1. orthorhombic AgCuO (Cmme), under 5 GPa: PBE+U (remark: doubtful: the gap is so narrow that the bands may be crossed or inverted) theoretical E_g^dir 0.423 eV
2. orthorhombic WMoRu₅Ir (Amm2), +3.6% shear, axes [100] and [001]: PBEsol density of states within about 0.2 eV of the Fermi energy 0.853 states/eV per atom, E(ε) − E(0) 11.17 meV per atom, σ_shear 7.068 GPa
3. tetragonal HgBa₂Ca₂Zn₃O₈ (P4/mmm): LDA volume 14 Å3/atom
4. tetragonal GeSi₃ (P4̄m2), ε_biax = -4.5% in the (001) plane: r²SCAN lowest zone-center optical phonon frequency (negative if imaginary) 122.8 cm-1
5. Nb2AsP (Imm2), +1% biaxial strain in the (001) plane: PBE E(ε) − E(0) 3.295 meV per atom, ⟨σ_∥⟩ (tension positive) 3.263 GPa
6. monoclinic IrAl₄ (C2/m), under 10 GPa: WC density of states within about 0.2 eV of the Fermi energy 0.304 states/eV per atom
7. tetragonal HfWO₄ (P4/mmm): RPBE volume 11 Å3/atom
8. orthorhombic Ge₂NBr (Pmn2₁): LDA G_H 23.20 GPa, Young's modulus E in the Hill approximation 56.97 GPa, Hill-averaged Poisson ratio 0.228
9. orthorhombic TiMo₂Si₆ (C222), +4.5% shear, axes [010] and [001]: PBEsol density of states within about 0.2 eV of the Fermi energy 0.396 states/eV per atom, E(ε) − E(0) 12.35 meV per atom, σ_shear 6.460 GPa
10. monoclinic MoSn₂Se₆ (C2/m): rev-vdW-DF2 avg. NN distance at the Se site (3 neighbors) 2.699 angstrom
11. Al2TaNbO8 (P2): r2SCAN+rVV10 (remark: doubtful: it includes the strain energy of another functional's geometry) formation energy from the elements -3.2 eV/atom
12. 2H-LiNbS₂: PW91 volume 16 Å3/atom; vs experimental value: volume = 15.49 Å³/atom (diffraction)